According to r²SCAN+U, monoclinic Cu2HfMgO4 [C2/m] has a calculated lowest direct bandgap of 2.78 eV and a calculated band gap with SOC of 2.72 eV. According to HSE, monoclinic CsRbSiTe4Zn [C2/c] (without spin polarization) has a calculated lowest direct bandgap of 2.13 eV and a ρ of 4.08 g/cm^3. At the HSE level, rhombohedral KLaSe2 [R-3m] shows a calculated lowest direct bandgap of 3.41 eV and a calculated band gap with SOC of 2.85 eV. According to HSE, trigonal Cs2Ir2PtTe6 [P-31m] has a calculated lowest direct bandgap of 1.23 eV. According to HSE, In3GaN4 [Cm] has a calculated lowest direct bandgap of 1.06 eV, a ρ of 6.79 g/cm^3 and an E_hull (compound itself excluded from the hull) of 102 meV per atom. According to r²SCAN, hexagonal NaNbTe2 [P63/mmc] has a calculated lowest direct bandgap of 0.95 eV. According to HSE, monoclinic Be2Ge5N8 [P21/m] has a calculated lowest direct bandgap of 3.94 eV and a calculated band gap with SOC of 3.91 eV. According to HSE, Li3LaTi2Nb2O12 [Pn-3] has a calculated lowest direct bandgap of 3.68 eV, a calculated band gap with SOC of 3.64 eV, a ρ of 4.91 g/cm^3 and an E_hull (compound itself excluded from the hull) of 47 meV per atom. According to HSE, triclinic CsSbSe2Te2 [P-1] has a calculated lowest direct bandgap of 1.81 eV and a calculated band gap with SOC of 1.47 eV. According to HSE, MgAs2O6 [P-31m] has a calculated lowest direct bandgap of 5.61 eV, a ρ of 5.02 g/cm^3 and an E_hull (compound itself excluded from the hull) of -38 meV per atom. According to HSE, hexagonal Al3C3Y [P63/mmc] has a calculated lowest direct bandgap of 1.71 eV, a ρ of 3.93 g/cm^3 and an E_hull (compound itself excluded from the hull) of -85 meV per atom. According to HSE, rhombohedral CuLiSe2Sn2Te [R3m] has a calculated lowest direct bandgap of 0.65 eV and a ρ of 5.76 g/cm^3. According to HSE, Hf2Ti2V2O13 [Cmm2] has a calculated lowest direct bandgap of 3.22 eV. At the r²SCAN+U level, monoclinic Cu2MoO4 [C2/c] shows a calculated lowest direct bandgap of 1.49 eV. At the HSE level, orthorhombic B2CsO6P [Pna21] shows a calculated lowest direct bandgap of 7.16 eV and a calculated band gap with SOC of 6.99 eV. According to r²SCAN, GaP3N6 [Fdd2] has a calculated lowest direct bandgap of 3.65 eV. According to HSE, (SF3)(BF4) [R3m] has a calculated lowest direct bandgap of 7.87 eV. At the HSE level, tetragonal AgAl2KTe4 [I41/acd] shows a calculated lowest direct bandgap of 2.61 eV. Experiment gives Cd2CuInSe4 (alloy, F-43m) a band gap of 1.05 eV. According to HSE, tetragonal Cd2CuInSe4 [I-42m] has a calculated lowest direct bandgap of 1.04 eV. At the r²SCAN+U level, CuScO3 [Pnma] shows a calculated lowest direct bandgap of 1.37 eV. According to r²SCAN, triclinic Ba2Nb9O32Ta5W [P1] has a calculated lowest direct bandgap of 0.25 eV. According to HSE, orthorhombic B2Cs2O12RbTa3 [Amm2] has a calculated lowest direct bandgap of 4.43 eV and a calculated band gap with SOC of 4.16 eV. At the HSE level, K4CdGa12Sb6P4 [I-43m] shows a calculated lowest direct bandgap of 1.14 eV. At the HSE level, hexagonal BaMgO6Pt2 [P63/mcm] shows a calculated lowest direct bandgap of 4.06 eV. According to HSE, tetragonal CuGaGeTe4 [I-4] has a calculated lowest direct bandgap of 1.46 eV, a ρ of 5.63 g/cm^3 and an E_hull (compound itself excluded from the hull) of 7 meV per atom. According to HSE, monoclinic Hg5MgS6 [C2] has a calculated lowest direct bandgap of 2.66 eV, a ρ of 6.64 g/cm^3 and an E_hull (compound itself excluded from the hull) of 31 meV per atom. At the HSE level, CdGa2SnP4 [I-4] shows a calculated lowest direct bandgap of 1.52 eV. When CaGa2P2 (P63/mmc) is measured, the density is 3.853 g/cm³ (hexagonal, single crystal, 200 K, X-ray density). According to HSE, hexagonal CaGa2P2 [P63/mmc] has a calculated lowest direct bandgap of 1.55 eV, a calculated band gap with SOC of 0.80 eV, a ρ of 3.80 g/cm^3 and an E_hull (compound itself excluded from the hull) of -32 meV per atom. At the HSE06+D3 level, (SOF3)(BF4) [R3] shows a calculated lowest direct bandgap of 7.55 eV, a ρ of 1.68 g/cm^3 and an E_hull (compound itself excluded from the hull) of 98 meV per atom. According to r²SCAN, rhombohedral K2O4ScY [R-3m] has a calculated lowest direct bandgap of 4.59 eV. According to r²SCAN, SiBAs [Imm2] has a calculated lowest direct bandgap of 0.93 eV. According to HSE, monoclinic Co3LaO6 [C2/m] has a calculated lowest direct bandgap of 4.19 eV.